AgAl in P-6m2, no. 187 (+0.8% (0001) biaxial strain) was studied in DFT (PBE), where its V/N equals 17.1 Å3/atom. When unstrained AgAl (R-3m) is measured, the volume is 17.18 Å³/atom (diffraction).
Within DFT (PBE), Al3BiAs2O12 in C2 is found to have a calculated density of 3.809 g/cc, an average nearest-neighbor distance of 1.748 Å, a cell parameter a of 9.105 Å, a lattice parameter b of 5.130 Å, a c-axis lattice parameter of 11.79 Å and a conventional-cell β of 90.22 degrees.
ilmenite-type manganese metagermanate in R-3, no. 148 (ε = -3.6% along [0001], all other strain components zero) was studied in DFT (PBEsol), where its magnetic moment per atom equals 0.00 Bohr magnetons per atom.
Within BLYP, TaTi2VO8 in Pmmm, no. 47 is found to have a magnetic moment per atom of 0.15 Bohr magnetons per atom.
Within SevenNet-0+D3(BJ) (machine-learned potential), bulk Janus 3R-MoSSe is found to have a V/N of 18.5 Å3/atom.
Within DFT-LDA, M'-yttrium orthotantalate in P2/c, no. 13 (-3% (100) biaxial strain) is found to have a harmonic mean of the directional hole effective masses of 1.732 m_0, a ΔE vs. the undeformed cell of 20.77 meV/atom and a ⟨σ∥⟩ (tension positive) of -9.721 GPa.
Within MACE-MPA-0 (machine-learned potential), YSc2In2N5 in R-3m, no. 166 (ε_biax = -1.5% in the (0001) plane, all other strains zero) is found to have a ΔE vs. the undeformed cell of 8.311 meV/atom and a ⟨σ∥⟩ (tension positive) of -7.240 GPa.
MnRu2Co in P3m1 (on the lattice of MnFe2Co) was studied in DFT (PBEsol), where its average nearest-neighbor distance equals 2.320 Å and its mean Ru-site bond distance (CN = 12) equals 2.448 Å.
Within DFT-LDA, HfSiCSn in P3m1, no. 156 (remark: doubtful: it includes the strain energy of another functional's geometry) is found to have a formation enthalpy of 0.30 eV per atom.
Within DFT (PBE), TiMn5Sn2 in Amm2, no. 38 (+1.5% (100) biaxial strain) (remark: doubtful) is found to have a d_max from Ti to its first coordination shell of 3.065 Å and a lattice strain perpendicular to the (100) planes of -0.886 %.
B20 iron monosilicide was studied in HSE06 hybrid DFT (remark: doubtful: the step to a band edge, which was taken from another method's bands, may not hold here), where its computed minimum direct energy gap equals 1.431 eV. As measured, it has a smallest direct gap of 0.07 eV (cubic FeSi (B20), single crystal, 7 K, spectroscopic ellipsometry).
titanium monoaluminide (TiAl) in P-6m2, no. 187 (+2% (0001) biaxial strain) was studied in DFT (PBE), where its min. optical phonon freq. at Γ (imag. as negative) equals 182.2 cm^-1.
Within MS2, delafossite ScCuO2 in R-3m, no. 166 (+1.2% uniaxial deformation along [0001]) is found to have a computed minimum direct energy gap of 2.196 eV. Experimentally, unstrained ScCuO2 (3-layer polytype, R-3m) has an optical gap of 3.88 eV (powder, UV-vis absorption spectra).
Within DFT (PBEsol), hcp Fe in P63/mmc (+0.5% biaxial strain in the (0001) plane) is found to have a min. optical phonon freq. at Γ (imag. as negative) of 245.4 cm^-1.
Ge2PbC3 in P3m1, no. 156 (-2.25% uniaxial deformation along [0001]) was studied in DFT-LDA, where its computed bandgap equals 0.00 eV.
Within DFT (PBEsol), Ti8Si5Ge3 in Pm, no. 6 (ε_biax = +2% in the (001) plane, all other strains zero) is found to have a D(E) averaged from about 0.4 eV below to about 0.4 eV above EF of 0.624 states/eV per atom and a ⟨σ∥⟩ (tension positive) of 6.222 GPa.